Q: What does DFT-HSE06 give for Ta2LiNaO6 in R3 (R3 atomic arrangement with 100% mixed pairs)?
A: The theoretical band gap is 5.00 eV.

Task: estimate the DFT-HSE06 result for Fe2TeSeS2 in Pm (under an applied pressure of 4 GPa) (remark: doubtful).
Answer: theoretical band gap 0.39 eV

Task: estimate the HISS result for MgTi2C in R3m.
Answer: theoretical band gap 0.00 eV

Task: estimate the HSEsol result for SnTe in Pm-3m (under an applied pressure of 4 GPa).
Answer: theoretical band gap 0.00 eV
Experiment gives SnTe (phase not stated) a band gap of 0.3 eV (8e+20 carriers per cm³, 4.2 K, p-type, tunnelling).

Q: What does DFT-HSE06 give for IrTi in P4/mmm?
A: The theoretical band gap is 0.00 eV.
Experiment gives IrTi (phase not stated) a band gap of 0 eV (a metal, no gap).

Task: estimate the HISS result for cementite-type Cr3C.
Answer: theoretical band gap 0.00 eV

Q: What does DFT-HSE06 give for chalcopyrite LiInSe2 in I-42d?
A: The theoretical band gap is 2.63 eV.
In the lab, LiInSe2 (Pna21) shows a band gap of 2.86 eV.

Q: What does DFT-HSE06 give for In3BiO7 in Cmcm?
A: The theoretical band gap is 1.16 eV.

Q: What does sX-LDA give for CdSiAs2 in Pmn2_1?
A: The theoretical band gap is 0.00 eV.
In experiments on CdSiAs2 (chalcopyrite, I-42d), the band gap is 1.6 eV (298 K).

Q: What does r2SCAN+D3(BJ)-ATM+SOC give for Nb2W4C3N3 in P3m1?
A: The theoretical band gap is 0.00 eV.

Task: estimate the DFT-HSE06 result for Al2Hg2Y in I4/mmm.
Answer: theoretical band gap 0.00 eV

Task: estimate the DFT (LDA) result for In2NiIr2Zr3Mg in Amm2.
Answer: theoretical band gap 0.00 eV

Task: estimate the HSE12s+SOC result for Os3Cr in Pmmn.
Answer: theoretical band gap 0.00 eV

Task: estimate the DFT-PBEsol result for Au2SrGeO4 in I222.
Answer: theoretical band gap 0.17 eV

Q: What does HSE12s give for BiIn2Sb in P2_1/m?
A: The theoretical band gap is 0.00 eV.

Q: What does DFT-r2SCAN give for AgCuSbO3 in Pc?
A: The theoretical band gap is 1.40 eV.

Task: estimate the revTPSS result for CrV2Si6 in C222 (biaxially strained by +3% in the (100) plane).
Answer: theoretical band gap 0.00 eV

Q: What does optB88-vdW give for CuCoPtSc in Pmmm?
A: The theoretical band gap is 0.00 eV.

Task: estimate the rVV10 result for Sn6H16O4P2 in P-1 (-0.75% biaxial strain in the (100) plane) (remark: doubtful: it relaxed to a cell whose proportions differ from the given one's by over 8%).
Answer: theoretical band gap 2.04 eV

Task: estimate the HSEsol result for MoW3S2Se4Te2 in P3m1 (remark: doubtful).
Answer: theoretical band gap 0.38 eV

Q: What does DFT-r2SCAN give for Sc6TeO12 in R-3 (under an applied pressure of 4 GPa)?
A: The theoretical band gap is 4.38 eV.

Task: estimate the B3PW91 result for Zn2Hg2SSe3 in P3m1 (+1.6% biaxial strain in the (0001) plane).
Answer: theoretical band gap 1.11 eV

Q: What does evGW0@PBEsol give for ordered BBr1.5I1.5 in P-6 (under an applied pressure of 1 GPa)?
A: The theoretical band gap is 4.62 eV.

Task: estimate the rev-vdW-DF2 result for GaIn4N4As in I-4m2.
Answer: theoretical band gap 0.00 eV

Q: What does GAM give for Sc2SbSe in R-3m (with the lattice vectors of Sc2SbTe)?
A: The theoretical band gap is 0.00 eV.

Task: estimate the SOGGA11 result for CoPt3 in C2/m (spins parallel).
Answer: theoretical band gap 0.00 eV

Q: What does DFT-PBEsol give for Sn3Zn4SiAs8 in C2?
A: The theoretical band gap is 0.00 eV.

Q: What does DFT-PBEsol give for HfSn2TiS8 in C2/m (+2.4% biaxial strain in the (001) plane)?
A: The theoretical band gap is 0.00 eV.

Task: estimate the HSEsol result for Cu4CoNb in F-43m (biaxially strained by -3% in the (001) plane).
Answer: theoretical band gap 0.00 eV

Task: estimate the DFT-PBEsol result for Mg2SrBaSi2 in P4mm (-3.6% strain along the [100] axis, no transverse cell relaxation).
Answer: theoretical band gap 0.00 eV

Task: estimate the DFT-HSE06 result for CuYTe2 in C2/m.
Answer: theoretical band gap 1.18 eV
In experiments on CuYTe2 (low-temperature trigonal, P-3m1), the band gap is 0.6 eV (ceramic).

Q: What does DFT-HSE06 give for B20 CrGe (under uniaxial strain of +0.75% in the [111] direction)?
A: The theoretical band gap is 0.00 eV.